Simulation summary

tetragonal Ba₄SbBiO (I4mm), S incorporated on the Sb sublattice, 1 in 5 | GGA-PBEsol | computed largest gap near E_F: 0.573 eV | computed energy gap between occupied and unoccupied states: 0.000 eV
orthorhombic ordered Mg₀.₇₅Hg₀.₂₅S (Pmn2₁), Ga incorporated on the Mg sublattice (site 2 of 2), 1 in 12 | r²SCAN | computed largest gap near E_F: 2.433 eV | computed energy gap between occupied and unoccupied states: 0.000 eV
trigonal Hf₄SnS₇Se₃ (P3m1), Zr incorporated on the Hf sublattice (site 3 of 4), 1 in 12 | HSE06+D3(BJ) | computed largest gap near E_F: 1.127 eV | computed energy gap between occupied and unoccupied states: 1.127 eV
Eu2CoS2Te2O14 (P-1) | HISS (remark: doubtful) | computed largest gap near E_F: 3.510 eV
rhombohedral ordered Ga₀.₅Al₀.₅N (R3m), O incorporated on the N sublattice (next to 1 Al and 3 Ga), 1 in 16 | r2SCAN+rVV10 | computed largest gap near E_F: 2.584 eV | computed energy gap between occupied and unoccupied states: 0.000 eV
triclinic silver vanadium trioxide (P1), Zn incorporated on the Ag sublattice (site 2 of 4), 1 in 8 | HSE (remark: doubtful) | computed largest gap near E_F: 1.889 eV
trigonal CsCaSbCl₆ (P312) | r²SCAN | computed largest gap near E_F: 3.886 eV | computed energy gap between occupied and unoccupied states: 3.886 eV
tetragonal gadolinium orthovanadate (I4₁/amd), Si incorporated on the vanadium sublattice, 1 in 6 | HISS | computed largest gap near E_F: 3.816 eV | computed energy gap between occupied and unoccupied states: 1.127 eV | cell spin magnetic moment: 41 μ_B | highest spin magnetic moment among all atomic sites: 6.940 μ_B
rhombohedral Te₄O₉ (R3̄) | HSE12 | computed largest gap near E_F: 3.905 eV | computed energy gap between occupied and unoccupied states: 3.905 eV
chalcopyrite magnesium silicon arsenide, Sb incorporated on the As sublattice, 1 in 32 | DFT-LDA | computed largest gap near E_F: 1.240 eV | computed energy gap between occupied and unoccupied states: 1.240 eV; vs experiment: undoped MgSiAs2 (I-42d): band gap 1.83 eV
MgZn2S3 (P31m) | GLLB-SC | computed largest gap near E_F: 4.128 eV | computed energy gap between occupied and unoccupied states: 4.128 eV
cubic La₃Cu₃Bi₄ (I4̄3d), Sb incorporated on the Bi sublattice, 1 in 16 | HSE | computed largest gap near E_F: 0.532 eV | computed energy gap between occupied and unoccupied states: 0.532 eV
orthorhombic Ca₂VN₃ (Cmc2₁), As incorporated on the N sublattice (4-fold site), 1 in 18 | r2SCAN+D3(BJ)-ATM | computed largest gap near E_F: 2.058 eV | computed energy gap between occupied and unoccupied states: 2.058 eV
wurtz-stannite Cu₂CdSiS₄, Bi incorporated on the Cu sublattice, 12.5% Bi | HSE | computed largest gap near E_F: 1.471 eV | computed energy gap between occupied and unoccupied states: 1.471 eV; vs experiment: undoped Cu2CdSiS4 (wurtz-stannite, Pmn21): band gap 2.45 eV (300 K, indirect)
orthorhombic WMoSe₂Te₂ (Pmm2) | HSE06+D3(BJ) | computed largest gap near E_F: 1.151 eV | computed energy gap between occupied and unoccupied states: 1.151 eV
triclinic MgFePO₅ (P1), neutral H interstitial, 32-atom cell | r2SCANh | computed largest gap near E_F: 2.040 eV | computed energy gap between occupied and unoccupied states: 0.000 eV
cubic CaAgRhH₆ (F4̄3m) | PBEsol+SOC | computed largest gap near E_F: 2.091 eV | computed energy gap between occupied and unoccupied states: 2.091 eV
zinc-blende ZnO, Fe incorporated on the Zn sublattice, 1 in 16 | HSE (remark: doubtful: the moment doesn't fit the electron count, so bands are partly filled on this k-mesh) | computed largest gap near E_F: 2.109 eV | computed energy gap between occupied and unoccupied states: 0.000 eV | cell spin magnetic moment: 4.25 μ_B | highest spin magnetic moment among all atomic sites: 3.756 μ_B; vs experiment: undoped ZnO (zinc blende, F-43m): band gap 3.27 eV
SrTiP2O8 (C2/c), Si substituting for P, 1 in 8 | HSE | computed largest gap near E_F: 2.488 eV | computed energy gap between occupied and unoccupied states: 2.069 eV | cell spin magnetic moment: 1 μ_B | highest spin magnetic moment among all atomic sites: 0.718 μ_B; vs experiment: undoped SrTiP2O8 (phase not stated): optical gap 3.6 eV (UV absorption edge, UV-Vis absorption)
hexagonal lanthanum yttriate (P6̄m2), neutral antisite Y on the La sublattice, 45-atom cell | r²SCAN | computed largest gap near E_F: 2.259 eV | computed energy gap between occupied and unoccupied states: 2.259 eV
ScGeTaO6 (P42nm), Pb substituting for Sc, 1 in 4 | HSE (remark: doubtful: the run may have ended in a false, metastable or unconverged electronic or spin state) | computed largest gap near E_F: 1.948 eV
cubic gallium(III) nitride, Bi incorporated on the Ga sublattice, 1 in 27 | r²SCAN | computed largest gap near E_F: 1.108 eV | computed energy gap between occupied and unoccupied states: 0.498 eV; vs experiment: undoped GaN (zincblende, F-43m): band gap 3.23 eV (direct, modulated photoreflectance)
MgCd2HgS4 (I-42m), Cu substituting for Mg, 1 in 4 | HSE (remark: doubtful: differences from other cells or methods may come from unequal k-meshes, smearings or other settings) | computed largest gap near E_F: 1.348 eV | cell spin magnetic moment: 1 μ_B | highest spin magnetic moment among all atomic sites: 0.324 μ_B
wolframite-type nickel(II) molybdate (P2/c), La incorporated on the Mo sublattice, 1 in 4 | HSE (remark: not the ground state) | computed largest gap near E_F: 1.293 eV | computed energy gap between occupied and unoccupied states: 1.293 eV | cell spin magnetic moment: 5 μ_B | highest spin magnetic moment among all atomic sites: 1.728 μ_B; vs experiment: undoped NiMoO4 (P2/c): band gap 1.7 eV (polycrystal, 295 K, optical reflectance edge)
ScAl4N5 (Cm), neutral Al vacancy (site 1 of 4), 50-atom cell | GGA-PBEsol | computed largest gap near E_F: 1.936 eV | computed energy gap between occupied and unoccupied states: 0.653 eV; vs experiment: Al0.8Sc0.2N (alloy, P63mc): band gap 5.0 eV (film, absorption edge from spectroscopic ellipsometry)
wurtzite gallium(III) arsenide | HSE | computed largest gap near E_F: 1.365 eV | computed energy gap between occupied and unoccupied states: 1.365 eV; vs experiment: GaAs (zincblende, F-43m): band gap 1.43 eV
Cs5CuO2Te (P4/mmm), neutral O vacancy, 36-atom cell | DD-r2SCANH (remark: doubtful) | computed largest gap near E_F: 1.606 eV
keatite (silicon dioxide), As incorporated on the Si sublattice (site 1 of 2), 1 in 12 | SCAN | computed largest gap near E_F: 3.150 eV | computed energy gap between occupied and unoccupied states: 1.332 eV; vs experiment: undoped SiO2 (amorphous, fused silica): band gap 9.0 eV (298 K)
CaFeOSe (Pnma), neutral Fe vacancy, 32-atom cell | HSE (remark: doubtful) | computed largest gap near E_F: 1.922 eV; vs experiment: undoped CaFeOSe (orthorhombic layered, corner-shared FeSe2O2 tetrahedra, Pnma): band gap 1.83 eV (single crystal, 300 K, single-crystal optical absorption)
InGaSe2 (R3m) | HSE06+D3(BJ) | computed largest gap near E_F: 1.344 eV | computed energy gap between occupied and unoccupied states: 1.344 eV
InGa4Al3Sb8 (Cm) | r²SCAN | computed largest gap near E_F: 0.402 eV | computed energy gap between occupied and unoccupied states: 0.402 eV
delafossite copper(I) aluminate (R3̄m), Ga incorporated on the Al sublattice, 1 in 7 | GGA-PBEsol | computed largest gap near E_F: 1.808 eV | computed energy gap between occupied and unoccupied states: 1.808 eV